- (110) CuAu-type NaBi surface, 19.2 Å thick layer: r2SCAN+D4 work function Φ 3.11 eV
- (110) TiSnS4 surface in Imma, No. 74, 5.0 Å thick layer: PBEsol surface energy 0.35 J/m2
- (110) β-Mg2P2O7 surface in C2/m, No. 12, 15.0 Å thick layer: PBEsol conduction band minimum below the vacuum level 2.32 eV
- VMoCo2Si2 in P-4m2, No. 115, neutral Co-on-vanadium antisite, 24-site supercell: WC net spin magnetic moment per cell 2.604 μ_B, largest on-site spin moment 1.780 μ_B
- ordered Ge0.125Si0.875 in Pm, No. 6, substitutional Ga on the Si site (site 7 of 7), 1 out of 28: PBEsol (remark: doubtful: it includes the strain energy of another functional's geometry) ΔE_sub 0.50 eV
- ZrCuSiAs in P4/nmm, No. 129, neutral Zr-on-Si antisite, 32-site supercell: LDA D(E) averaged from about 0.4 eV below to about 0.4 eV above E_F 0.350 states/eV per atom
- Mo4Se4TeS3, atomically thin sheet: HSE06 (remark: doubtful) conduction band minimum below the vacuum level 5.46 eV
- Cu2Sb-type MnAlGe in P4/nmm, (100) surface, 5.8 Å film: LDA magnetic moment 0.71 μB per atom
- 3R-MoTe2 in R3m, sheet, 2 layers: rSCAN (remark: doubtful) conduction band minimum below the vacuum level 4.00 eV; vs expt.: MoTe2 (P63/mmc): electron affinity 4.14 eV (film, 5.6 nm, UPS valence edge combined with the Tauc gap)
- B1 ZnO, neutral missing O atom, in the zinc-rich limit, using a cell of 32 atoms: LDA (remark: doubtful: it includes the strain energy of another functional's geometry) E_form 1.58 eV
- (110) beta1-NiZn surface, 7.7 Å thick layer: WC calculated band gap 0.00 eV
- FeCo2Ni3 in P4mm, No. 99: MACE-MPA-0 (machine-learned potential) mean atomic volume 11.1 Å3/atom